Measurements on Ga2O3 (corundum, R-3c) find a highest zone-centre phonon of 686.7 cm⁻¹ (film, Raman scattering). r²SCAN predicts that corundum-type Ga2O3 ((10-10) plane strained biaxially by -2.4%) (remark: without LO-TO splitting) has a top zone-centre optical mode of 738 cm-1.